{"formula": "Ag3TaS4", "sg": "P-43n, no. 218", "xc": "HSE06", "calculated band gap E_g [eV]": 1.60}
{"formula": "KNaTiO3", "sg": "C2/c, no. 15", "xc": "HSE06", "calculated min. direct gap [eV]": 5.47}
{"formula": "YCuGe", "sg": "P63mc, no. 186", "xc": "PBE", "average volume per atom [Å^3/atom]": 19.2}
{"formula": "wurtzite LiF", "sg": "P63mc, no. 186", "xc": "G₀W₀@r2SCAN", "calculated minimum direct gap minus fundamental gap from G0W0, excluding exciton binding [eV]": 0.00}
{"formula": "Cs16Lu5Al11O32", "sg": "P1, no. 1", "xc": "HSE06", "calculated min. direct gap [eV]": 5.22, "crystallographic density D_x [g/cm^3]": 5.20, "signed distance to the hull of all other phases (positive above) [meV atom⁻¹]": 8}
{"formula": "Bi2CoO2F4", "sg": "P-1, no. 2", "xc": "r2SCAN+U", "largest site-resolved magnetic moment [μ_B]": 2.62, "J_s [T]": 0.00, "energetic preference for ferromagnetism over the lowest-lying alternative ordering [meV per magnetic atom]": -19, "experimental value": "Bi2CoO2F4 (n = 1 Aurivillius, orthorhombic P21ab, Pca21): ordered moment = 2.5 μB (for Co, 5 K, neutron powder diffraction)"}
{"formula": "FePO4", "sg": "Cc, no. 9", "xc": "r2SCAN+U", "crystallographic density D_x [g/cm^3]": 2.90, "signed distance to the hull of all other phases (positive above) [meV atom⁻¹]": 28, "experimental value": "FePO4 (α, P3121): density = 3.05 g/cm³"}
{"formula": "Li2GeP2", "sg": "I-42d", "xc": "HSE06", "heat of formation [eV per atom]": -0.48}